DFT results

Q: What does DFT (r2SCAN) give for Bi2YS4Cl (C2/m)?
A: The volume is 25 Å³ per atom.

Task: estimate the PET-OMat-S (machine-learned potential) result for Sn2MoSe2Te4 (P3m1) (remark: doubtful: it includes the strain energy of another functional's geometry).
Answer: formation energy -0.1 eV per atom

Q: What does rVV10 give for CH3F (P21/c)?
A: The volume is 9 Å³ per atom.

Q: What does optB88-vdW give for ordered Ru3Al2Si0.5Ge0.5 (C2/m) (uniaxial strain ∥ [100]: -1%)?
A: The density of states within about 0.4 eV of the Fermi level is 0.556 states/eV per atom.

Q: What does r²SCAN+rVV10 give for Mo4HfSiN2 (P-6m2)?
A: The density of states within about 0.2 eV of the Fermi level is 0.746 states/eV per atom.

Task: estimate the GFN1-xTB (tight binding) result for HfPt7 (Fm-3m) (remark: without LO-TO splitting).
Answer: highest zone-center phonon 146 cm⁻¹

Q: What does PBEsol+SOC give for WC-type MoP?
A: The volume is 14 Å³ per atom.
Measurements on it find a volume of 14.35 Å³/atom (diffraction).

Task: estimate the r²SCAN+SOC result for WAlO4 (Cmmm) (uniaxial strain ∥ [010]: -0.75%).
Answer: density of states within about 0.2 eV of the Fermi level 0.166 states/eV per atom